Computed values

r2SCAN meta-GGA gives ordered In₀.₂₅Ga₀.₅Al₀.₂₅Sb [No. 82] (+3% uniaxial strain along [110]) an average volume per atom of 30.9 A^3/atom. DFT-LDA gives Zr₂Co [No. 139] a net magnetic moment μ of 0.00 μB per atom. r2SCAN meta-GGA gives Be2Mg2Se3Te [R3m] (-2% uniaxial strain along [1-100]) a calculated bandgap energy of 1.46 eV. DFT (PBEsol) gives CsCl-type iron monosilicide a bulk modulus K of 261 GPa. In the lab, it shows a bulk modulus of 225 GPa (powder, experimental equation of state to 67 GPa). DFT (PBEsol) predicts that KLaSrF₆ [No. 143] has a density ρ of 4.680 g/cm3, an average distance from each atom to its closest neighbor of 2.460 angstrom, an a of 6.435 angstrom, a c-axis lattice parameter of 3.755 angstrom and an average nearest-neighbor distance at the 9-coordinate Sr site of 2.554 angstrom. PET-MAD-S 1.6 (machine-learned potential) predicts that BaCu₂TiS₃Se [No. 1] (remark: without LO-TO splitting) has a highest phonon wavenumber at q = 0 (without LO–TO splitting) of 422 cm-1. DFT (PBEsol) predicts that PbTi₂O₅ [No. 59] (at 6 GPa) has a calculated bandgap energy of 1.69 eV. HSE06 hybrid DFT gives Ti3W2Ru [P4/mmm] a calculated bandgap energy of 0.00 eV. r2SCAN meta-GGA gives SrRhGe₃ [No. 107] a lowest optical phonon frequency at Γ (imaginary shown as negative) of 106.4 cm-1. r2SCAN meta-GGA gives ordered Mg₀.₅Cd₀.₂₅Zn₀.₂₅Se [No. 38] a calculated bandgap energy of 2.11 eV. DFT (PBEsol) predicts that Ga₂SbS₄ [No. 87] has a GH of 14.82 GPa, an isotropic Young's modulus in the Voigt–Reuss–Hill (VRH) scheme of 36.87 GPa, an elastic constant C11 of 53.00 GPa, an elastic constant C12 of -0.76 GPa, an elastic constant C13 of 6.34 GPa and an elastic constant C33 of 98.51 GPa. MS0 gives LiNiAl2 [Fm-3m] (on the lattice of LiPtAl2) a net magnetic moment μ of 0.00 μB per atom. PET-OMAD-S (machine-learned potential) predicts that NbVMo2 [Imm2] has a bulk modulus K of 207 GPa. DFT (PBEsol) predicts that Pb4SiGe5 [Cm] has an average volume per atom of 28.9 A^3/atom. r²SCAN+D3(BJ) gives Hf3SnSe6Te2 [P2/m] a lowest optical phonon frequency at Γ (imaginary shown as negative) of 16.62 cm-1. MS-PBEl predicts that CaLa₂Cu [No. 166] has a near-Fermi-level density of states (DOS, window half-width ≈ 0.2 eV) of 1.424 states/eV per atom and a mean Fermi velocity ⟨vF⟩ of 1.951 10⁵ m/s. HSE06+BSE gives CuAgAl2C2O2Cl8 [P1] (-1.5% uniaxial strain along [010]) a lowest direct exciton binding energy of 3.070 eV and an E_opt (first bright exciton) of 3.637 eV. vdW-DF2 gives copper aluminum diselenide (CuAlSe₂) [No. 6] (at 0.5 GPa) a lowest optical phonon frequency at Γ (imaginary shown as negative) of 17.93 cm-1. DFT (PBEsol) predicts that Sc2AlF9 [P-3m1] (-1.6% biaxial strain in the (0001) plane) (remark: without LO-TO splitting) has a highest phonon wavenumber at q = 0 (without LO–TO splitting) of 703 cm-1. DFT (PBEsol) predicts that InAlP2 [P3m1] (-1.5% biaxial strain in the (0001) plane) has a lowest optical phonon frequency at Γ (imaginary shown as negative) of 69.25 cm-1, an orientation-averaged phonon thermal conductivity at 300 K of 35.23 W/(m·K), a lattice thermal conductivity κ⊥ (normal to c) at 300 K of 38.95 W/(m·K), a lattice thermal conductivity κL along c at 300 K of 27.79 W/(m·K) and a lattice thermal conductivity (κxx + κyy + κzz)/3 at 300 K with one isotope per element of 35.34 W/(m·K). TM predicts that BeZn₃Te₄ [No. 215] (+3% biaxial strain in the (001) plane) has an average volume per atom of 26.9 A^3/atom. evGW0@r²SCAN predicts that full-Heusler Ba₂AuSb has a calculated minimum vertical band gap of 1.531 eV. r2SCAN meta-GGA predicts that Ta₂Ti₂MoP₅ [No. 187] has a net magnetic moment μ of 0.15 μB per atom. rVV10 gives 1T-Gd₂CCl₂ an average volume per atom of 22.8 A^3/atom. Experimentally, Gd2CCl2 (P-3m1) has a volume of 23.20 Å³/atom (diffraction). MACE-MPA-0 (machine-learned potential) predicts that MoPt₂Ag [No. 123] has a bulk modulus K of 175 GPa. evGW0@r²SCAN predicts that BaSrAgBi [No. 216] has a calculated bandgap energy of 0.43 eV. DFT (PBEsol) predicts that Sc₄Al₃N₇ [No. 160] has a calculated bandgap energy of 0.25 eV. r²SCAN+SOC predicts that MgLu₂GeO₆ [No. 146] (-1.2% biaxial strain in the (0001) plane) has a calculated bandgap energy of 4.94 eV. HSE06 hybrid DFT gives Hf4Sn2Bi5Sb [Fmm2] a near-Fermi-level density of states (DOS, window half-width ≈ 0.4 eV) of 0.330 states/eV per atom and a mixing enthalpy with respect to P4̄m2 Hf₂SnSb₃ and P4̄m2 Hf₂SnBi₃ of 11.72 meV per atom. r2SCAN meta-GGA predicts that Pb₂SnS₂Te [No. 164] (-1.2% uniaxial strain along [0001]) has an average volume per atom of 28.3 A^3/atom. r2SCAN meta-GGA gives LiTi₂As₃ [No. 115] a near-Fermi-level density of states (DOS, window half-width ≈ 0.2 eV) of 0.375 states/eV per atom. optB86b-vdW predicts that ordered ZrSb₀.₅P₀.₅ [No. 194] has an average volume per atom of 21.1 A^3/atom.